First-principles data

SevenNet-l3i5 (machine-learned potential) predicts that the manganese cobalt telluride MnCoTe₂ in Pmma ((001) biaxial strain, ε = -1%) has a volume of 17 Å³ per atom. Tersoff (force field) gives Ge5Si3 in Cm (-1.5% biaxial strain in the (001) plane) a volume of 21 Å³ per atom. PBEsol gives Hf3WO8 in Pmmm a volume of 10 Å³ per atom. PBE gives the niobium vanadium manganese carbide Nb₂V₂MnC₃ in P6₃/mmc a volume of 12 Å³ per atom. rev-vdW-DF2 gives PbMn2GeO6 in P4mm a volume of 12 Å³ per atom. PBE predicts that Al₂AsSb in P3m1 (uniaxial strain ∥ [0001]: +1%) has a volume of 27 Å³ per atom. MACE-MPA-0 (machine-learned potential) predicts that the Au-Ag-Pd-In compound AuAg₂PdIn in R3m ((0001) biaxial strain, ε = -2.4%) has a volume of 18 Å³ per atom. PBE gives the Fe-Co-Pt compound Fe₄CoPt₃ in I4/mmm ((001) biaxial strain, ε = -1.2%) a volume of 13 Å³ per atom. LDA gives rock-salt ytterbium monosulfide in Fm3̄m a volume of 20 Å³ per atom. Measurements on it find a volume of 22.87 Å³/atom (diffraction). LDA gives K4Cl3Br in Pmmm a volume of 25 Å³ per atom. PBE predicts that ZrS₂ (zirconium disulfide) in P4₂/nmc has a volume of 21 Å³ per atom. PBEsol gives the yttrium scandium aluminum oxide Y₂ScAlO₆ in P4/mmm a volume of 11 Å³ per atom. PBEsol gives the hafnium cobalt silicide HfCo₂Si in P4/mmm (uniaxial strain ∥ [110]: -0.5%) a volume of 12 Å³ per atom. SevenNet-0 (machine-learned potential) gives TiSi₂O₆ in C2 (at 5 GPa) a volume of 13 Å³ per atom. rev-vdW-DF2 gives ZrSSe in P3m1 a volume of 24 Å³ per atom. PBEsol predicts that the iridium platinum nickel silicide IrPt₃Ni₄Si₈ in Pm (uniaxial strain ∥ [100]: +0.8%) has a volume of 13 Å³ per atom. PBE+D3(BJ) predicts that AsVSe₄ in P6̄m2 has a volume of 21 Å³ per atom. MACE-MPA-0+D3(BJ) (machine-learned potential) gives In4P2AsSb in P-42m a volume of 29 Å³ per atom. r²SCAN predicts that AgIn in C2/m has a volume of 21 Å³ per atom. GFN1-xTB (tight binding) gives SnSi₄Ge₅ in I4̄m2 a volume of 24 Å³ per atom. PBE gives the hafnium tungsten carbide Hf₄WC₅ in R3̄m (uniaxial strain ∥ [0001]: +0.8%) a volume of 12 Å³ per atom. GFN1-xTB (tight binding) gives SiSn in I4̄m2 a volume of 19 Å³ per atom. PBEsol predicts that the tantalum molybdenum carbide TaMoC₂ in Pmm2 has a volume of 11 Å³ per atom. PBE gives the scandium yttrium gallium oxide ScYGa₂O₆ in R32 (at 4.5 GPa) a volume of 11 Å³ per atom. PET-OMat-S (machine-learned potential) gives Zn2SiO4 in I-42d (+1.5% biaxial strain in the (001) plane) a volume of 12 Å³ per atom. Measurements on unstrained Zn2SiO4 (R-3) find a volume of 12.52 Å³/atom (diffraction). PBE+D3(BJ) gives Re₂S₃Se in P3m1 (at 1.5 GPa) a volume of 17 Å³ per atom. PBEsol predicts that CdAl4O7 in C2/c (-1.2% uniaxial strain along [100]) has a volume of 12 Å³ per atom. PBE gives La2MnAlO6 in P4/mmm a volume of 11 Å³ per atom. MACE-MPA-0 (machine-learned potential) predicts that Cd₃S₂Se in P3m1 (uniaxial strain ∥ [0001]: +2%) has a volume of 28 Å³ per atom. r²SCAN predicts that HfGe₃O₈ in P4̄2m has a volume of 10 Å³ per atom. MACE-MPA-0 (machine-learned potential) gives the hafnium tantalum carbide HfTaC₂ in Cm ((001) biaxial strain, ε = -3%) a volume of 11 Å³ per atom. LDA gives V₅P₄Br₄ in Cm ((001) biaxial strain, ε = +2%) a volume of 18 Å³ per atom.